We ran r²SCAN on AuMgY$_2$ (P4/mmm) and found that its density is 6.605 g/cm³, its mean distance to the nearest neighbour is 3.154 Å, its lattice constant a is 3.687 Å, its lattice constant c is 7.382 Å and its mean distance from the Au site to its 8 nearest neighbours is 3.111 Å.
When AlCu (Amm2) is calculated with r²SCAN, the density is 5.139 g/cm³, the mean distance to the nearest neighbour is 2.451 Å, the lattice constant a is 2.731 Å, the lattice constant b is 10.34 Å, the lattice constant c is 6.216 Å and the mean distance from the Cu site to its first shell of neighbours is 2.663 Å. When AlCu (body-centered orthorhombic) is measured, the density is 5.13 g/cm³.
We ran rVV10 on S$_5$SbScSn$_2$ (R3m) and found that its density is 4.115 g/cm³, its mean distance to the nearest neighbour is 2.650 Å, its lattice constant a is 3.877 Å, its lattice constant c is 52.49 Å and its mean distance from the Sc site to its 6 nearest neighbours is 2.644 Å.
We ran HSE06 on AgMn2TlTe4 (I-42m) and found that its density is 5.738 g/cm³, its mean distance to the nearest neighbour is 2.780 Å, its lattice constant a is 6.490 Å, its lattice constant c is 12.81 Å and its mean distance from the Tl site to its 4 nearest neighbours is 2.867 Å.
When Ag2B2Se3S (P1) is calculated with r²SCAN, the density is 4.915 g/cm³, the mean distance to the nearest neighbour is 2.119 Å, the lattice constant a is 5.434 Å, the lattice constant b is 6.000 Å, the lattice constant c is 6.110 Å and the mean distance from S to its 2 nearest neighbours is 1.914 Å.
We ran r²SCAN on KH3N3C3O3Cl (R3m) and found that its density is 1.508 g/cm³, its mean distance to the nearest neighbour is 1.316 Å, its lattice constant a is 8.235 Å, its lattice constant c is 11.45 Å and its mean distance from the K site to its 3 nearest neighbours is 2.546 Å.
We ran r²SCAN on ordered CuGa$_{0.5}$Al$_{0.5}$TeSe (C2) and found that its density is 5.397 g/cm³, its mean distance to the nearest neighbour is 2.473 Å, its lattice constant a is 8.247 Å, its lattice constant b is 11.52 Å, its lattice constant c is 5.826 Å and its β of the conventional cell is 134.9 °.
When CaCs$_2$H$_4$ (I4/mmm) is calculated with r²SCAN, the density is 3.146 g/cm³, the mean distance to the nearest neighbour is 2.545 Å, the lattice constant a is 4.590 Å, the lattice constant c is 15.53 Å and the mean distance from the Ca site to its 6 nearest neighbours is 2.296 Å. Measurements on it find a = 4.597, c = 15.528 Å (diffraction).
When In$_4$Pd$_7$Pt (P$\bar{1}$) is calculated with r²SCAN, the density is 11.71 g/cm³, the mean distance to the nearest neighbour is 2.756 Å, the lattice constant a is 4.822 Å, the lattice constant b is 6.638 Å, the lattice constant c is 7.012 Å and the mean distance from Pd to its 12 nearest neighbours is 2.866 Å.
When SSe$_5$Sn$_3$ (P3m1) is calculated with r2SCAN+D3(BJ), the density is 5.614 g/cm³, the mean distance to the nearest neighbour is 2.683 Å, the lattice constant a is 3.797 Å, the lattice constant c is 18.55 Å and the mean distance from the Sn site to its 6 nearest neighbours is 2.688 Å.
We ran PBEsol on Au$_2$Si$_3$Sr$_2$Zn$_3$ (C2) and found that its density is 7.252 g/cm³, its mean distance to the nearest neighbour is 2.660 Å, its lattice constant a is 6.060 Å, its lattice constant b is 10.64 Å, its lattice constant c is 6.035 Å and its β of the conventional cell is 90.21 °.
We ran PBEsol on AsBaHHg (P4/nmm) and found that its density is 7.949 g/cm³, its mean distance to the nearest neighbour is 2.715 Å, its lattice constant a is 4.530 Å, its lattice constant c is 8.426 Å and its mean distance from the Hg site to its 4 nearest neighbours is 2.814 Å.
When CdHg$_2$Mg$_3$Te$_6$ (C2/m) is calculated with PBEsol, the density is 5.292 g/cm³, the mean distance to the nearest neighbour is 2.709 Å, the lattice constant a is 7.827 Å, the lattice constant b is 13.45 Å, the lattice constant c is 8.432 Å and the β of the conventional cell is 107.1 °.
When MoPt$_3$ (I4/mmm) is calculated with r²SCAN, the density is 18.65 g/cm³, the mean distance to the nearest neighbour is 2.743 Å, the lattice constant a is 3.879 Å, the lattice constant c is 8.062 Å and the mean distance from the Mo site to its 12 nearest neighbours is 2.779 Å.
We ran r2SCAN+rVV10 on Br$_6$K$_2$Mo (R$\bar{3}$) and found that its density is 3.992 g/cm³, its mean distance to the nearest neighbour is 2.722 Å, its lattice constant a is 7.319 Å, its lattice constant c is 17.58 Å and its mean distance from the K site to its 6 nearest neighbours is 3.490 Å.
We ran r²SCAN on SO3 (Pnna) and found that its density is 3.946 g/cm³, its mean distance to the nearest neighbour is 1.631 Å, its lattice constant a is 4.341 Å, its lattice constant b is 4.259 Å, its lattice constant c is 7.290 Å and its mean distance from the S site to its 6 nearest neighbours is 1.679 Å. Experimentally, SO3 (γ, Pna21) has a density of 2.29 g/cm³.
When cadmium aluminum selenide (I$\bar{4}$2m) is calculated with r²SCAN, the density is 4.433 g/cm³, the mean distance to the nearest neighbour is 2.448 Å, the lattice constant a is 5.491 Å, the lattice constant c is 11.98 Å and the mean distance from the Cd site to its 4 nearest neighbours is 2.642 Å. Measurements on CdAl2Se4 (tetragonal, chalcopyrite type, I-4) find a density of 4.5 g/cm³ (experimental).
We ran r²SCAN on HfN$_3$Ti$_2$ (Immm) and found that its density is 8.511 g/cm³, its mean distance to the nearest neighbour is 2.139 Å, its lattice constant a is 3.078 Å, its lattice constant b is 4.346 Å, its lattice constant c is 9.223 Å and its mean distance from the Hf site to its 6 nearest neighbours is 2.191 Å.
We ran r²SCAN on SbGa2Al2N5 (R3m) and found that its density is 5.353 g/cm³, its mean distance to the nearest neighbour is 1.945 Å, its lattice constant a is 3.154 Å, its lattice constant c is 41.62 Å and its mean distance from the Sb site to its 4 nearest neighbours is 2.271 Å.
We ran r²SCAN on Ge$_2$LaOs$_2$Si$_4$Y (Amm2) and found that its density is 7.825 g/cm³, its mean distance to the nearest neighbour is 2.515 Å, its lattice constant a is 6.033 Å, its lattice constant b is 6.026 Å, its lattice constant c is 10.11 Å and its mean distance from the Os site to its 5 nearest neighbours is 2.367 Å.
We ran PBEsol on iron diphosphide (Immm) and found that its density is 5.271 g/cm³, its mean distance to the nearest neighbour is 2.274 Å, its lattice constant a is 3.626 Å, its lattice constant b is 3.926 Å, its lattice constant c is 5.213 Å and its mean distance from the P site to its 3 nearest neighbours is 2.289 Å. Experiment gives FeP2 (loellingite, Pnnm) a density of 5.11 g/cm³ (298 K).
We ran r²SCAN on ordered In$_{0.75}$Al$_{0.25}$As$_{0.5}$P$_{0.5}$ (Fmm2) and found that its density is 4.739 g/cm³, its mean distance to the nearest neighbour is 2.473 Å, its lattice constant a is 8.317 Å, its lattice constant b is 8.347 Å, its lattice constant c is 11.77 Å and its mean distance from the P site to its 4 nearest neighbours is 2.525 Å.
When CNbRuW (P$\bar{6}$m2) is calculated with r²SCAN, the density is 12.14 g/cm³, the mean distance to the nearest neighbour is 2.286 Å, the lattice constant a is 3.024 Å, the lattice constant c is 13.46 Å and the mean distance from the Nb site to its 3 nearest neighbours is 2.163 Å.
When CdCu$_2$S$_2$SiTe$_2$ (Fmm2) is calculated with r²SCAN, the density is 5.229 g/cm³, the mean distance to the nearest neighbour is 2.357 Å, the lattice constant a is 8.195 Å, the lattice constant b is 8.266 Å, the lattice constant c is 11.01 Å and the mean distance from the Si site to its 4 nearest neighbours is 2.342 Å.